Computed values

| Compound | Space group | Case | Method | Remark | V/N [Å³/atom] | measured |
|---|---|---|---|---|---|---|
| MoNi3 | Pmmn | - | EAM (force field) | doubtful: it relaxed to a cell whose proportions differ from the given one's by over 8% | 12.0 | volume 11.90 Å³/atom (diffraction) |
| hcp magnesium | - | +1% (0001) biaxial strain | EAM (force field) | - | 23.1 | unstrained Mg (P63/mmc): volume 23.24 Å³/atom (diffraction) |
| Hf2S2SeTe | Pm | ordering with Pm symmetry, 40% of pairs unlike | r2SCAN+rVV10 | - | 25.3 | - |
| Sn4Si9C | Cm | ε_[001] = +1.6%, uniaxial | PET-MAD-S 1.6 (machine-learned potential) | - | 21.9 | - |